Simulation summary

Within GGA-PBEsol, Bi6Ga5In (P3m1) ((0001) biaxial strain, ε = -1%) is found to have a volume of 32 Å³/atom.

Rb2SiSe3 (P-1) was studied in MACE-MPA-0 (machine-learned potential) (remark: doubtful), where its volume equals 35 Å³/atom.

Within GGA-PBEsol, Ti2BaSrN4 (P4mm) is found to have a volume of 15 Å³/atom.

PtPdSe4 (P21/c) was studied in rVV10, where its volume equals 23 Å³/atom.

Within r2SCAN meta-GGA, Nb2Cu4TlKS8 (Pm) ((100) biaxial strain, ε = +1%) is found to have a volume of 24 Å³/atom.

Mo3C2 (R-3c) was studied in HSE06 hybrid DFT, where its volume equals 11 Å³/atom.

Within r2SCAN+SOC, AgPdZr4 (I422) is found to have a volume of 21 Å³/atom.

Within PET-OMAD-S (machine-learned potential), ordered Ge0.6Si0.4 (Imm2) is found to have a volume of 22 Å³/atom.

PtGe2 (Pnnm) (+1% biaxial strain in the (001) plane) was studied in GGA-PBEsol, where its volume equals 18 Å³/atom. As measured, unstrained PtGe2 (Pnnm) has a volume of 17.39 Å³/atom (diffraction).

SrGeBr6 (Fm-3m) was studied in HISS, where its volume equals 41 Å³/atom.

Within GGA-PBEsol, MnLiSb (P4/nmm) (remark: not the ground state) is found to have a volume of 21 Å³/atom.

Within AFQMC, zinc-blende ZnO is found to have a volume of 12 Å³/atom. Experimentally, ZnO (P63mc) has a volume of 11.90 Å³/atom (293 K, diffraction).

Within GGA-PBEsol, Hf2V2CN2 (Imm2) is found to have a volume of 12 Å³/atom.

Within optPBE-vdW, Nb3Zr3C4 (C2) is found to have a volume of 14 Å³/atom.

Within DFT-LDA, Mg2HgZnTe2Se2 (Pmm2) is found to have a volume of 28 Å³/atom.

TaC (P-62m) was studied in GGA-PBEsol, where its volume equals 12 Å³/atom. As measured, TaC (Fm-3m) has a volume of 11.04 Å³/atom (diffraction).

Within GGA-PBEsol, CsK3H4 (I4/mmm) (+1.6% biaxial strain in the (001) plane) is found to have a volume of 25 Å³/atom.

Within PET-MAD-S 1.6 (machine-learned potential), MoNAs (C2/m) is found to have a volume of 14 Å³/atom.

Within r2SCAN meta-GGA, GaInB3Sb5 (Cm) is found to have a volume of 23 Å³/atom.

Within PBEsol+D3(BJ), CaAl2S4 (P-42m) is found to have a volume of 23 Å³/atom.

Au4ScZr3 (I4mm) was studied in rVV10, where its volume equals 21 Å³/atom.

Within GGA-PBEsol, CsAlSe2 (Ama2) is found to have a volume of 37 Å³/atom.

NiAs-type SnPt ((11-20) biaxial strain, ε = +1.6%) was studied in HSE06 hybrid DFT, where its volume equals 20 Å³/atom. As measured, unstrained SnPt (P63/mmc) has a volume of 19.91 Å³/atom (diffraction).

Cu3Ag2Ta (P4mm) was studied in EAM (force field) (remark: doubtful: it relaxed to a cell whose proportions differ from the given one's by over 8%), where its volume equals 15 Å³/atom.